PBEsol run on Co6MoW [P-6m2, #187], at 10 GPa finished: mean atomic volume = 10.8 A^3/atom
PET-OMat-S (machine-learned potential) run on Hf2SnBaO6 [P4/mmm, #123], at 2 GPa finished: mean atomic volume = 14.3 A^3/atom
LDA run on LaH2F [P6/mmm, #191], +1.6% uniaxial strain along [11-20] finished: mean atomic volume = 16.9 A^3/atom
PBEsol run on NbZrHf2O8 [Pmm2, #25] finished: mean atomic volume = 10.8 A^3/atom
rev-vdW-DF2 run on PbCdMg2O4 [P4mm, #99] finished: mean atomic volume = 15.3 A^3/atom
PET-OMAD-S (machine-learned potential) run on cubic MoCaO3, at 12 GPa finished: mean atomic volume = 11.4 A^3/atom; vs lab value: MoCaO3 (Pnma) at ambient pressure: volume = 11.84 Å³/atom (diffraction)
PBE run on Ru7Nb5TaTi [Amm2, #38], +2% uniaxial strain along [100] finished: mean atomic volume = 15.9 A^3/atom
EAM (force field) run on Ni2PdCo2Fe5 [P4/mmm, #123], at 6 GPa finished: mean atomic volume = 11.4 A^3/atom
RPBE run on WRb2Cl6 [Fm-3m, #225] finished: mean atomic volume = 34.0 A^3/atom; vs lab value: volume = 27.42 Å³/atom (293 K, diffraction)
PET-OMat-S (machine-learned potential) run on Ir2GeSi [P4/mmm, #123] finished: mean atomic volume = 14.5 A^3/atom
PET-OMat-S (machine-learned potential) run on Cu2GePAs [P4mm, #99] finished: mean atomic volume = 18.0 A^3/atom
PBE+U run on Mn2BaF8 [I422, #97] finished: mean atomic volume = 17.2 A^3/atom